Calculated properties

## monoclinic TiGeTe₆ (C2/m)
rev-vdW-DF2 results
remark: doubtful: it includes the strain energy of another functional's geometry
formation energy: -0.28 eV per atom

## tetragonal SmScGe (I4/mmm)
PBEsol results
formation energy: -0.70 eV per atom

## tetragonal Y₂MnAsO₈ (I4̄m2)
HSE06 results
formation energy: -2.42 eV per atom

## monoclinic Pb₂Sn₂MgCdSe₆ (C2)
r2SCAN results
formation energy: -0.68 eV per atom

## monoclinic ZrTaC₂ (C2/m)
BLYP results
remark: doubtful: it includes the strain energy of another functional's geometry
formation energy: -0.88 eV per atom

## rhombohedral Ca₂Pd₆Si (R3̄m)
PBEsol results
formation energy: -0.75 eV per atom

## rhombohedral NaHS (R3m)
PET-MAD-S 1.6 (machine-learned potential) results
formation energy: -0.81 eV per atom
measured: NaHS (II, R-3m): formation enthalpy -56.5 kcal/mol

## orthorhombic W₂Pt₃Pd (Pmm2)
mBEEF results
remark: doubtful: it includes the strain energy of another functional's geometry
formation energy: -0.33 eV per atom

## trigonal BaNbP₂O₈ (P3̄m1)
r2SCAN+rVV10 results
formation energy: -2.79 eV per atom

## W2Mo3Se10 (Cm)
rVV10 results
formation energy: -0.54 eV per atom

## monoclinic As₂Se₃ (C2/m)
PET-OMat-S+D3(BJ) (machine-learned potential) results
formation energy: -0.13 eV per atom
measured: As2Se3 (P21/c): formation enthalpy -85.9 kJ/mol, or -0.178 eV per atom (at 298 K, by fluorine combustion calorimetry)

## monoclinic Ca₃IrSn₃ (C2/m)
r2SCAN results
formation energy: -0.71 eV per atom

## orthorhombic Ca₂PdPt₅Al₄ (Cmmm)
TPSS results
remark: doubtful: it includes the strain energy of another functional's geometry
formation energy: -0.96 eV per atom

## tetragonal Na₂RaSnSe₄ (I4̄2m)
PET-MAD-S 1.6 (machine-learned potential) results
formation energy: -1.28 eV per atom

## ZrCoGe (Pnma)
WC results
remark: doubtful: it includes the strain energy of another functional's geometry
formation energy: -0.75 eV per atom

## monoclinic Mg₃CdZn₄O₈ (C2)
r2SCAN+D3(BJ)-ATM results
formation energy: -2.02 eV per atom